## Ge2PbTe3 (Cm)
HSE12 results
remark: doubtful
electron effective mass m*: 0.25 m_e

## zinc nitride ZnN6 (C2)
optB88-vdW results
remark: doubtful
electron effective mass m*: 1.40 m_e

## Ta2Co3Cu (R-3m), +4.5% shear strain between [0001] and [1-100]
r2SCAN meta-GGA results
mean NN distance: 2.465 angstrom
shortest bond length from Co to its first coordination sphere: 2.302 angstrom
distance from cobalt to the furthest atom in its first coordination sphere: 2.392 angstrom

## titanium zirconium vanadium germanide Ti2ZrVGe2 (P-4m2), (001) plane strained biaxially by -0.5%
HSE06 hybrid DFT results
remark: without LO-TO splitting
ω_max(Γ): 349 cm⁻¹

## Rh4CuAl5 (P-6m2)
DFT (PBEsol) results
electronic density of states near the Fermi level (within about 0.2 eV): 0.600 states/eV per atom
Voigt–Reuss–Hill shear modulus: 78.17 GPa
polycrystalline Young's modulus (Hill): 203.0 GPa
elastic tensor component C11: 241.2 GPa
elastic tensor component C12: 90.31 GPa
elastic tensor component C13: 143.9 GPa

## molybdenum selenide MoSe3 (P6322)
PBEsol+DMFT results
largest local d moment surviving at long times in the paramagnet: 0.154 Bohr magnetons
max. d-shell μ_inst: 1.807 Bohr magnetons
mass enhancement m*/m: 1.074

## Y-In compound YIn (R-3m)
DFT-LDA results
volume: 24 Å³ per atom
experiment: YIn (Pm-3m): volume 27.65 Å³/atom (diffraction)

## Cd3ZnSTe3 (R3m), +1.5% biaxial strain in the (11-20) plane
HSE06 hybrid DFT results
lattice constant a: 4.480 angstrom
length of lattice vector c: 44.38 angstrom
crystal density: 5.352 g/cc
mean NN distance: 2.681 angstrom
shortest bond length from S to its first coordination sphere: 2.561 angstrom
distance from sulfur to the furthest atom in its first coordination sphere: 2.690 angstrom

## AsCaGaO (P63mc)
r2SCAN meta-GGA results
low-frequency dielectric constant: 13

## pyrite-type N2Pt, uniaxial [001] strain of -0.75%
r2SCAN meta-GGA results
volume: 9 Å³ per atom

## LuHgOS (Cmme)
DFT (PBEsol) results
remark: without LO-TO splitting
ω_max(Γ): 522 cm⁻¹

## Au3F5HLi3 (Cm)
DFT (PBEsol) results
remark: doubtful
low-frequency dielectric constant: 13

## GaBAsSb (Pmm2)
DFT-LDA results
volume: 20 Å³ per atom

## CGe8Si (Imm2), (001) biaxial strain, ε∥ = -3.6%, ε⊥ = 0
r2SCAN meta-GGA results
softest optical mode frequency at q = 0 (negative if unstable): 59.47 cm⁻¹

## Cl2IRb (R-3m)
r2SCAN meta-GGA results
volume: 34 Å³ per atom

## BaZnTiSe4 (P4/nbm)
HSE06 hybrid DFT results
theoretical energy gap: 2.7 eV